Calculated properties

trigonal Zn2MgS2Se (space group No. 156), biaxially strained by -3% in the (0001) plane by PET-OMAD-S+D3(BJ) (machine-learned potential) -> volume 19.9 Å3/atom
Ru4CoNiAl6 (space group Cmmm) by PBEsol (remark: doubtful) -> electronic density of states near the Fermi level (within about 0.4 eV) 0.520 states/eV per atom, spin polarization near the Fermi level -11.58 %
monoclinic palladium zinc tin germanide Pd3Zn3SnGe (space group No. 6), (001)-plane biaxial strain: +3.6%, cell clamped out of plane by PET-OMat-S (machine-learned potential) -> strain energy per atom 25.01 meV atom⁻¹, average in-plane stress (σxx + σyy)/2 (tensile > 0) 6.247 GPa
Cd4STe2Se (space group Pmm2) by LDA -> computed energy gap 0.37 eV
Ga2Al3As5 (space group R3m) by SevenNet-0 (machine-learned potential) -> volume 23.6 Å3/atom
zinc-blende GeC (space group F-43m) by LDA -> volume 11.4 Å3/atom
Cd2TeSe (space group Cm), -3% uniaxial strain along [010] by HSE06@PBE -> computed lowest direct bandgap 1.031 eV
magnesium tin bromide Mg2SnBr6, sheet, +3% in-plane biaxial strain by SevenNet-0 (machine-learned potential) -> strain energy per atom 7.975 meV atom⁻¹, avg. in-plane σ2D (tension > 0) 0.844 N/m
hexagonal Hf3Si3N8 (space group No. 174) by MACE-MPA-0 (machine-learned potential) -> bulk modulus 140 GPa
Pt3PdGeSi3 (space group Pm), +2% uniaxial strain along [100] by LDA -> longest Pt bond length in the first coordination shell 3.007 Å, mean transverse strain ε_trans -0.703 %
HfZrS4 (space group I41/a) by SevenNet-0+D3(BJ) (machine-learned potential) -> volume 20.1 Å3/atom
cubic Ag-Co-Pb compound Ag2CoPb (space group No. 225) by PET-OMat-S (machine-learned potential) (remark: not the ground state; without LO-TO splitting) -> ω_max(Γ) 119 cm-1
orthorhombic Ni2PtGeSi2 (space group No. 25), at a pressure of 16 GPa by r2SCAN -> electronic density of states near the Fermi level (within about 0.4 eV) 0.234 states/eV per atom
cubic rubidium hydride RbH (space group No. 225), using the KH cell parameters by PBEsol (remark: without LO-TO splitting) -> ω_max(Γ) 586 cm-1
orthorhombic Pd-Au-In-Sn compound Pd2Au2In3Sn (space group No. 38), uniaxial strain ∥ [001]: +2.4%, transverse dimensions constant by PBEsol -> electronic density of states near the Fermi level (within about 0.4 eV) 0.342 states/eV per atom, longitudinal stress in uniaxial tension (+) or compression (−) 3.559 GPa
monoclinic yttrium scandium indium nitride YScIn2N4 (space group No. 6), biaxially strained by -1.5% in the (001) plane by r2SCAN -> effective mass of electrons 0.30 mₑ
Zr2CSn MAX phase, biaxially strained by -0.75% in the (0001) plane by PBEsol -> computed energy gap 0.00 eV
orthorhombic HfSiO4 (space group No. 65), biaxially strained by +2.4% in the (001) plane by PBE -> computed energy gap 1.77 eV [expt.: unstrained HfSiO4 (amorphous): band gap 6.0 eV]
NbW2MoSe8 (space group Pmm2) by rev-vdW-DF2 -> longest Se bond length in the first coordination shell 2.599 Å
Sb4S3Te3, sheet, +2% biaxial strain in its plane by PBE (remark: doubtful) -> direction-averaged hole mass mh (harmonic mean) 0.420 mₑ
orthorhombic Ru-Ni compound Ru5Ni3 (space group No. 25) by PET-OMat-S (machine-learned potential) -> E_f 0.13 eV atom⁻¹
orthorhombic barium strontium titanium oxide BaSrTi2O6 (space group No. 38) by r2SCAN+rVV10 (remark: doubtful: it includes the strain energy of another functional's geometry) -> E_f -3.53 eV atom⁻¹
trigonal titanium zirconium nitride TiZr2N3 (space group No. 164) by LDA -> electronic density of states near the Fermi level (within about 0.2 eV) 0.330 states/eV per atom
trigonal ReMo3S5Se3 (space group No. 156), +2.4% uniaxial deformation along [11-20] by GFN1-xTB (tight binding) (remark: doubtful: it relaxed to a cell whose proportions differ from the given one's by over 8%) -> electronic density of states near the Fermi level (within about 0.4 eV) 0.291 states/eV per atom, strain energy per atom 3.127 meV atom⁻¹, longitudinal stress in uniaxial tension (+) or compression (−) 2.345 GPa
Sn3Al (space group P4/mmm), on the lattice of In3Al by PBE (remark: doubtful) -> average band velocity magnitude at EF 10.17 10⁵ m/s
rhombohedral Fe2OSe (space group No. 166) by PW91 (remark: not the ground state) -> magnetic moment 1.56 Bohr magnetons per atom
SnSi3 (space group P3m1), on the lattice of GeSi3 by PBE -> mean NN distance 2.346 Å, average distance from the Sn site to its 4 nearest neighbors 2.475 Å
LiMg14Hf (space group Amm2) by r2SCAN -> electronic density of states near the Fermi level (within about 0.4 eV) 0.454 states/eV per atom
TiO2(B), +1.2% uniaxial deformation along [010] by GFN1-xTB (tight binding) -> volume 10.6 Å3/atom [expt.: unstrained TiO2 (P42/mnm): volume 10.40 Å³/atom (diffraction)]
Cs2HfCl6 (space group Fm-3m), +3% biaxial strain in the (110) plane by PBEsol (remark: doubtful) -> direction-averaged hole mass mh (harmonic mean) 1.971 mₑ
monoclinic gallium aluminum oxide Ga3AlO6 (space group No. 8), biaxially strained by -0.5% in the (100) plane by GLLB-SC -> effective mass of electrons 0.32 mₑ
hexagonal titanium molybdenum nitride TiMoN2 (space group No. 174) by PET-OMat-S (machine-learned potential) -> bulk modulus 284 GPa